Calculations on stishovite (silica) with DFT (PBEsol) yield a c44 of 240.5 GPa, a highest zone-center phonon frequency of the computed cell of 926.0 1/cm, a polycrystalline Poisson's ratio ν (Hill average) of 0.210, a polycrystalline longitudinal sound velocity of 11.67 km s⁻¹, a transverse elastic wave velocity in the polycrystal of 7.070 km s⁻¹ and a θD from the mean sound velocity of 1170 K. Experiment gives SiO2 (P42/mnm) a C44 of 252 GPa (stishovite (rutile structure), 298 K), a Poisson's ratio of 0.204 (ultrasonic sound velocities), a longitudinal speed of sound of 11.7 km/s (stishovite, 298 K, isotropic average from elastic moduli), a transverse speed of sound of 7.405 km/s (stishovite, single crystal, 298 K, Hill average from single-crystal constants, Brillouin scattering) and a Debye temperature of 1183 K (single crystal, from elastic constants, mean sound speed from measured single-crystal elastic constants).

Calculations on xenotime yttrium phosphate (I41/amd, no. 141) with DFT (PBEsol) yield a c44 of 74.13 GPa, a highest zone-center phonon frequency of the computed cell of 1031 1/cm, a polycrystalline Poisson's ratio ν (Hill average) of 0.310, a polycrystalline longitudinal sound velocity of 7.350 km s⁻¹, a transverse elastic wave velocity in the polycrystal of 3.858 km s⁻¹ and a θD from the mean sound velocity of 563.4 K.

With GFN1-xTB (tight binding), we obtain for B3N2P (I-4m2, no. 119) (remark: doubtful) an orientationally averaged effective hole mass (harmonic average) of 0.464 m_e.

Calculations on CaGa2 (R-3m, no. 166) with DFT (PBEsol) yield a volumetric mass density of 4.184 g cm⁻³, a mean nearest-neighbor separation of 2.781 Å, an a-axis lattice constant of 3.723 Å, a c-axis length of 17.80 Å and a mean distance between the gallium site and the 3 closest atoms of 2.631 Å.